First-principles data

When MgHfIrIn [F-43m, #216] is calculated with DFT-r2SCAN, the cell volume per atom is 17.7 A^3/atom.
When CaMgK2I6 [Pm, #6] is calculated with rVV10, the me* is 0.35 mₑ.
We ran SOGGA on In5GaAs2Sb4 [C2, #5] and found that its arithmetic mean of the Voigt and Reuss shear moduli is 22.82 GPa, its VRH-averaged elastic modulus E is 59.30 GPa, its polycrystalline Poisson's ratio ν (Hill average) is 0.299, its Vickers hardness HV from an empirical formula is 3.445 GPa, its polycrystalline P-wave velocity is 3.733 km s⁻¹ and its polycrystalline transverse sound velocity is 1.997 km s⁻¹.
When Ta2Te3Se [P-3m1, #164] is calculated with rVV10, the K0 is 36 GPa.
We ran OFR2 on WMo5 [P-3m1, #164] and found that its cell volume per atom is 15.5 A^3/atom.
We ran MS-PBEl on CoIrGe2 [Pmn21, #31] (-1% strain applied along the [010] axis) and found that its density of states within about 0.2 eV of the Fermi energy is 0.683 states/eV per atom.
When C49 zirconium disilicide (under biaxial strain of -2% in the (001) plane) is calculated with DFT-r2SCAN, the length of lattice vector a is 3.615 Å, the b lattice parameter is 14.57 Å, the lattice parameter c is 3.706 Å, the density is 5.018 g/cc, the average distance from each atom to its closest neighbor is 2.562 Å and the shortest Zr–neighbor distance in the first coordination shell is 2.701 Å. Experimentally, ZrSi2 (Cmcm) has a = 3.706, b = 14.735, c = 3.672 Å (diffraction, on the paper's own axes). Experimentally, unstrained ZrSi2 (C49, Cmcm) has a density of 4.9 g/cm³ (x-ray).
When BaCaSe2 [P63/mmc, #194] is calculated with DD-RSH-CAM, the calculated minimum vertical band gap is 3.764 eV.
When SrCaS2 [R-3m, #166] is calculated with DFT (LDA), the harmonic mean of the directional hole effective masses is 0.470 mₑ.
When MgZnTe2 [I-42d, #122] is calculated with DFT-PBEsol (remark: without LO-TO splitting), the highest phonon wavenumber at q = 0 (without LO–TO splitting) is 255 cm-1.
We ran SevenNet-l3i5 (machine-learned potential) on Nb2SiSb3 [P-4m2] and found that its softest optical mode frequency at q = 0 (negative if unstable) is 70.52 cm-1.
When Au2CuAl [P4/mmm, #123] (keeping the Pt2CuAl lattice) is calculated with DFT-PBEsol, the resistivity–mean free path product in the basal plane is 7.724 10⁻¹⁶ Ω m² and the ρλ along the c-axis is 8.006 10⁻¹⁶ Ω m².
When KCaAs [P4/nmm] (on the lattice of KCaP) is calculated with TASK, the calculated minimum vertical band gap is 3.361 eV.
When CdMg2Zn2STe4 [Cm, #8] is calculated with MACE-MPA-0 (machine-learned potential), the arithmetic mean of the Voigt and Reuss shear moduli is 16.57 GPa, the VRH-averaged elastic modulus E is 43.94 GPa, the highest Γ-point phonon frequency of the simulation cell is 301.8 cm-1, the mixing enthalpy with respect to Imm2 CdZn4STe4 and Imm2 CdMg4STe4 is 10.72 meV/atom, the polycrystalline Poisson's ratio ν (Hill average) is 0.326 and the polycrystalline P-wave velocity is 3.774 km s⁻¹.
We ran DFT-PBEsol on Ga2FeAsS3 [Cm, #8] (remark: not the ground state) and found that its density of states within about 0.2 eV of the Fermi energy is 0.618 states/eV per atom, its spin polarization near the Fermi level is -28.27 % and its largest local spin magnetic moment μ_spin is 2.878 μ_B.
We ran r²SCAN+rVV10+SOC on K2Ta2SeS3 [P3m1, #156] and found that its me* is 0.79 mₑ.
When Lu2PbF2 [R-3m, #166] is calculated with r²SCAN+D3(BJ), the softest optical mode frequency at q = 0 (negative if unstable) is 29.61 cm-1.
When CoRhF6 [R-3, #148] is calculated with PET-OMat-S (machine-learned potential) (remark: without LO-TO splitting), the highest phonon wavenumber at q = 0 (without LO–TO splitting) is 536 cm-1.
We ran GAM on YScV2O8 [I-4] and found that its ΔEf is -2.50 eV atom⁻¹.
When PdAu2 [C2/m, #12] is calculated with DFT-PBEsol (remark: without LO-TO splitting), the highest phonon wavenumber at q = 0 (without LO–TO splitting) is 183 cm-1.
We ran DFT-HSE06 on SrAgLiGe2 [I-4m2, #119] (keeping the SrAgCuGe2 lattice) and found that its density of states within about 0.2 eV of the Fermi energy is 0.305 states/eV per atom.
We ran TASK on ScRuCo2C [P4/mmm, #123] (under biaxial strain of -2% in the (001) plane) and found that its magnetic moment is 0.20 μB per atom.
When BaCuBiTe3 [P21/m, #11] is calculated with DFT-PBEsol, the Debye temperature from elastic constants is 171.6 K.
We ran HSE06+D3 on Ca2In2S5 [P-3m1] (-0.8% biaxial strain in the (0001) plane) (remark: without LO-TO splitting) and found that its highest phonon wavenumber at q = 0 (without LO–TO splitting) is 428 cm-1.
We ran DFT (LDA) on Sc2Y [I4/mmm, #139] and found that its cell volume per atom is 24.7 A^3/atom.
When LuSc2InN4 [P4/mmm, #123] is calculated with DFT-PBEsol, the elastic stiffness constant C33 is 366.4 GPa, the elastic stiffness constant C44 is 142.8 GPa, the polycrystalline Poisson's ratio ν (Hill average) is 0.215, the polycrystalline P-wave velocity is 7.101 km s⁻¹, the polycrystalline transverse sound velocity is 4.280 km s⁻¹ and the Debye temperature from elastic constants is 614.1 K.
When SrAuO2 [C2/m] is calculated with DFT-r2SCAN, the calculated minimum vertical band gap is 2.099 eV.
We ran MS2 on PdAg5 [P2/m, #10] and found that its density of states within about 0.4 eV of the Fermi energy is 0.273 states/eV per atom.
We ran DFT-PBEsol on LuTiGe4 [Amm2] (remark: doubtful: it relaxed to a cell whose proportions differ from the given one's by over 8%) and found that its softest optical mode frequency at q = 0 (negative if unstable) is 90.91 cm-1.
When Ta3InC [Cmcm, #63] is calculated with DFT-HSE06, the ΔEf is -0.36 eV atom⁻¹.
When NaTlTe2 [R-3m] is calculated with DFT-r2SCAN, the cell volume per atom is 31.7 A^3/atom.
We ran DFT-HSE06 on ScTi2PdN [I4/mcm, #140] and found that its density of states within about 0.2 eV of the Fermi energy is 0.272 states/eV per atom.